Simulation summary

Zr4Ge3Si5 (space group Amm2, #38) by r2SCAN meta-GGA -> ΔE vs. competing phases 8 meV/atom, crystal binding energy relative to isolated atoms 5.46 eV/atom, N(EF) 0.22 per eV per atom
K8Zn4Ge4O15 (space group P21) by r2SCAN meta-GGA -> shear modulus μ 29 GPa, Young's modulus of elasticity 76 GPa
CdZnSeS (space group I212121, #24) by the study of doping limits (r²SCAN+rVV10, against HSE06's band edges) -> EF − EV at the p-type doping limit -0.26 eV, CBM energy minus n-type Fermi-level pinning energy -0.44 eV, larger of the doping-limit offsets EC − E_lim(n) and E_lim(p) − EV -0.26 eV
Zn2In4Se7S (space group R3m) by r2SCAN meta-GGA -> computed energy gap 0.81 eV
Mo3S4 (space group R-3, #148) by r2SCAN meta-GGA -> density 5.11 g/cm3, ΔE vs. competing phases 51 meV/atom, crystal binding energy relative to isolated atoms 4.89 eV/atom, N(EF) 0.58 per eV per atom; vs experiment: density 5.2 g/cm³ (X-ray density from lattice parameters)
palladium diarsenide (PdAs2) (space group Pa-3, #205), (100) facet, sites: 1 by RPA, on RPBE's structures -> RPA adsorption energy of O 1.27 eV, OH adsorption energy E_ads calculated within the random-phase approximation (RPA) 0.18 eV, E_ads(O) − E_ads(OH) (RPA) 1.10 eV
BeAl7Ta16O48 (space group Cmmm, #65) by r²SCANh (remark: the magnetic order is undecided) -> maximum local magnetic moment 0.19 Bohr magnetons, μ_0M_s 0.02 T, FM stabilisation energy against the most favourable competing order -7 meV per magnetic atom
RaHfN2(010) slab (space group Cmce, #64) by r²SCAN+rVV10 (remark: the crystal distorts in a learned potential) -> semi-local DFT electron affinity (EA) 0.55 eV, ionization energy (IE) calculated with a semilocal XC functional 1.74 eV
In4SeS4 (space group Cm, #8) by r²SCAN+rVV10 -> density 4.95 g/cm3, ΔE vs. competing phases 29 meV/atom, crystal binding energy relative to isolated atoms 3.55 eV/atom
zinc difluoride (ZnF2) (space group Fm-3m, #225) by HSE06 hybrid DFT -> computed smallest direct band-gap energy Eg,dir 6.99 eV; vs experiment: ZnF2 (P42/mnm): band gap 7.0 eV
α-GeSe (space group Pnma) by HSE06 hybrid DFT -> computed smallest direct band-gap energy Eg,dir 1.38 eV; vs experiment: smallest direct gap 1.21 eV (orthorhombic layered, 300 K, photoreflectance)
Co4GeB (space group Pnma, #62) by r2SCAN meta-GGA -> heat of formation -0.05 eV/atom